First-principles data

HSEsol predicts that monoclinic MgCrF₅ [C2/c] (cell parameters taken from MnCrF₅) has a computed band gap of 4.54 eV.

PBEsol predicts that rock-salt YSe [Fm-3m] (at 1.5 GPa) has a density of electronic states g(E) within roughly 0.2 eV on either side of the Fermi level of 0.481 states/eV per atom and a Fermi-surface average of vF of 8.650 10⁵ m/s.

LDA gives GaAlNBi [Pmn21] (+1.2% biaxial strain in the (010) plane) a density of electronic states g(E) within roughly 0.2 eV on either side of the Fermi level of 0.307 states/eV per atom.

MACE-MPA-0 (machine-learned potential) gives tetragonal Zr₃Ni₄Sb₂As₂ [I4̄2m] (remark: without LO-TO splitting) a highest-frequency Γ mode without LO–TO splitting of 260 1/cm.

LDA predicts that tetragonal VSiP [P4/nmm] has a volume per atom of 12.8 Å³ per atom.

MS1 gives monoclinic Na₂InNiF₈ [P2/m] a maximum site-projected spin moment of 0.895 Bohr magnetons.

r²SCAN gives tetragonal Sr₄Ir₄Ga₂SiGe [I4mm] a volume per atom of 23.3 Å³ per atom.

r²SCAN gives NiSbO2 [C2221] (spins alternating (100) planes) a ρ of 6.505 g/cm³ and an avg. NN distance rNN of 2.024 angstrom.

HSE06 gives monoclinic Y₂GaAlN₄ [C2/m] (+1% uniaxial deformation along [010]) a volume per atom of 11.6 Å³ per atom.

mBEEF gives orthorhombic Fe₅Hg [Cmmm] a density of electronic states g(E) within roughly 0.2 eV on either side of the Fermi level of 0.620 states/eV per atom, a spin polarisation in the vicinity of the Fermi level of -47.11 % and a maximum site-projected spin moment of 2.824 Bohr magnetons.

HSE06+D3 gives orthorhombic Ga₂Te₅ [Cmc2₁] (+1.6% uniaxial deformation along [100]) a computed lowest direct bandgap of 1.404 eV. In the lab, Ga2Te5 (I4/m) shows a smallest direct gap of 1.36 eV (film, optical absorption corrected for scattering).

r2SCAN+rVV10 gives monoclinic C₆HBr₂N₃O₆ [C2] (at p = 4.5 GPa) a volume per atom of 11.6 Å³ per atom. Measurements on C6HBr2N3O6 (C2) at ambient pressure find a volume of 14.61 Å³/atom (296 K, diffraction).

HSE06 predicts that monoclinic RbKOsO₂F₄ [Cm] (at p = 4 GPa) has an a-axis length of 9.725 angstrom, a cell length b of 5.930 angstrom, a cell parameter along the c axis of 4.577 angstrom, a ρ of 5.321 g/cm³, an avg. NN distance rNN of 2.074 angstrom and a shortest bond length from K to its first coordination sphere of 2.776 angstrom.

r2SCAN+D3(BJ) gives monoclinic SiH₂Br₂ [C2/c] (at p = 2 GPa) (remark: doubtful) a directionally averaged hole effective mass (harmonic mean) of 1.758 m₀.

r²SCAN gives tetragonal Mg₂SnSiAs₄ [I4̄] a directionally averaged hole effective mass (harmonic mean) of 0.298 m₀ and a median of the optical transition energies of 4.188 eV.

EAM (force field) gives trigonal TiW₂TaCo₈ [P3m1] a volume per atom of 12.9 Å³ per atom.

r²SCAN predicts that trigonal CdSnS [P3m1] ((0001)-plane biaxial strain: -1.2%) has an a-axis length of 3.847 angstrom, a cell parameter along the c axis of 5.520 angstrom, a ρ of 6.176 g/cm³, an avg. NN distance rNN of 2.782 angstrom, a shortest bond length from Sn to its first coordination sphere of 2.831 angstrom and a maximum distance from Sn to its first-shell neighbors of 3.078 angstrom.

HSE06+D3 predicts that orthorhombic GeH₃Cl [Cmc2₁] (at p = 4 GPa) has a computed lowest direct bandgap of 6.040 eV.

PBEsol+DMFT predicts that tetragonal Re₃FeCo₄ [I4/mmm] has a largest long-lived d-shell local moment in the paramagnetic state of 1.122 Bohr magnetons, a largest instantaneous d-shell magnetic moment of 2.045 Bohr magnetons and a quasi-particle mass in units of the bare band mass of 1.789.

PBEsol gives orthorhombic La₂CoN₃ [Immm] a volume per atom of 14.2 Å³ per atom.

HSE06+D3(BJ) gives monoclinic In₄Sb₂Se₉ [Cm] a computed lowest direct bandgap of 1.137 eV.

Stillinger-Weber (force field) gives trigonal CdZn₂SeTe₂ [P3m1] (-0.75% uniaxial deformation along [112̄0]) a volume per atom of 27.9 Å³ per atom.

SOGGA gives monoclinic RuInSe₄ [P2₁/c] a computed band gap of 0.00 eV.

r²SCAN predicts that hexagonal YNi₂In [P6₃/mmc] has a density of electronic states g(E) within roughly 0.2 eV on either side of the Fermi level of 0.658 states/eV per atom.